Simulation summary

Ni5AlSeS [Cmcm] by r²SCAN+rVV10 -> mean atomic volume 13.9 Å³ per atom
SnSiO4 [Pc, No. 7] by r²SCAN -> mean atomic volume 17.5 Å³ per atom
Zn2CuTa [Cmmm, No. 65] by GGA-PBEsol -> mean atomic volume 13.9 Å³ per atom
In3AuPt2La3 [P-62m, No. 189] by PET-MAD-S 1.6 (machine-learned potential) -> mean atomic volume 24.3 Å³ per atom
Ni2Zr3Sc2 [C2/m, No. 12] by r²SCAN -> mean atomic volume 19.8 Å³ per atom
Pd6Sc3Lu2Y [Immm, No. 71] by optPBE-vdW -> mean atomic volume 19.6 Å³ per atom
strontium peroxide [Immm, No. 71] by HSE -> mean atomic volume 15.2 Å³ per atom; vs experimental value: SrO2 (I4/mmm): volume 13.76 Å³/atom (diffraction)
TaZrBa2O6 [Fm-3m, No. 225] by GGA-PBEsol -> mean atomic volume 14.0 Å³ per atom
SrGe2I3Br3 [Cm] by rev-vdW-DF2 -> mean atomic volume 35.4 Å³ per atom
AlCoTa4 [P4/mcc, No. 124] by EAM (force field) -> mean atomic volume 16.7 Å³ per atom
In3Hg2Li3Se8 [P-4, No. 81] by SevenNet-0 (machine-learned potential) -> mean atomic volume 28.0 Å³ per atom
VNbO5 [P4/nmm, No. 129] by SevenNet-l3i5+D3(BJ) (machine-learned potential) -> mean atomic volume 13.8 Å³ per atom
RuRh2 [P-3m1] by PET-MAD-S 1.6 (machine-learned potential) -> mean atomic volume 13.6 Å³ per atom
FeHf4Si [P4/mcc, No. 124] by GGA-PBEsol -> mean atomic volume 18.0 Å³ per atom
ZnHgS2 [Pmn21, No. 31] by GGA-PBEsol -> mean atomic volume 22.0 Å³ per atom
PbCdAsSb [Cm, No. 8] by r²SCAN -> mean atomic volume 33.0 Å³ per atom